DFT (r2SCAN) predicts that TaPd₂ (Immm, No. 71) has a calculated energy band gap of 0.0 eV.

hybrid DFT (HSE06) predicts that SmBiTe₃ (R3m, No. 160) (remark: 4f levels left out) has a calculated energy band gap of 1.4 eV.

hybrid DFT (HSE06) predicts that ordered Cd₀.₂Zn₀.₈Te (P3m1, No. 156) has a calculated energy band gap of 1.9 eV.

hybrid DFT (HSE06) predicts that gadolinium orthogallate (GdGaO₃) (Pnma, No. 62) has a calculated energy band gap of 5.7 eV.

hybrid DFT (HSE06) predicts that ordered ZnSe₀.₈S₀.₂ (I4̄, No. 82) has a calculated energy band gap of 2.5 eV. When ZnSe0.8S0.2 (P63mc) is measured, the band gap is 2.84 eV (nanostructure, UV-vis absorption edge).

HSE06 with spin-orbit coupling predicts that BiInS₂ (Pmc2₁, No. 26) has a calculated energy band gap of 0.1 eV.

DD-RSH-CAM with spin-orbit coupling predicts that Ba₂SrWO₆ (C2/m, No. 12) has a calculated energy band gap of 5.6 eV.

DFT (r2SCAN) gives Pa2ZnAl3 (P63/mmc) a calculated energy band gap of 0.0 eV.

r2SCANh predicts that indium niobate (InNbO₄) (P2/c, No. 13) has a calculated energy band gap of 4.7 eV.

hybrid DFT (HSE06) predicts that AgMg2GaTe4 (Pmn21) has a calculated energy band gap of 2.2 eV.

hybrid DFT (HSE06) gives NaAu₃O₄ (P2₁/c, No. 14) a calculated energy band gap of 1.2 eV.

r2SCANh gives lithium hexatitanate (Li₂Ti₆O₁₃) (C2/m, No. 12) a calculated energy band gap of 4.3 eV. As measured, Li2Ti6O13 (C2/m) has a band gap of 3.52 eV (powder).

r2SCANh predicts that Sr₂Ti₃O₈ (Cmm2, No. 35) has a calculated energy band gap of 2.9 eV.

DFT (r2SCAN) gives cesium tetrabromozincate (Cs₂ZnBr₄) (Pnma, No. 62) a calculated energy band gap of 4.5 eV.

hybrid DFT (HSE06) predicts that Ag₂MgSiSe₄ (I4̄2m, No. 121) has a calculated energy band gap of 1.8 eV.

hybrid DFT (HSE06) gives Mg₂InSbO₆ (R3, No. 146) a calculated energy band gap of 4.5 eV.

r2SCANh predicts that Sr₃W₂O₉ (C2/c, No. 15) has a calculated energy band gap of 4.2 eV.

hybrid DFT (HSE06) gives HfW2O8 (C2/m) a calculated energy band gap of 5.0 eV.

hybrid DFT (HSE06) predicts that ordered Ba₀.₅Ca₀.₅Te₂ (P4/nbm, No. 125) has a calculated energy band gap of 0.9 eV.

hybrid DFT (HSE06) predicts that SrMg₂As₂ (P3̄m1, No. 164) has a calculated energy band gap of 1.9 eV.

DD-RSH-CAM with spin-orbit coupling predicts that CuGaSnSe₄ (I4̄, No. 82) has a calculated energy band gap of 1.7 eV. Experiment gives CuGaSnSe4 (tetragonal) a band gap of 1.42 eV.

hybrid DFT (HSE06) gives Y₃BiS₆ (P2₁/m, No. 11) a calculated energy band gap of 2.7 eV.

hybrid DFT (HSE06) gives SrGd2O4 (Pnma) a calculated energy band gap of 5.1 eV.

hybrid DFT (HSE06) predicts that Tl₂CdGeTe₄ (I4̄2m, No. 121) has a calculated energy band gap of 1.0 eV.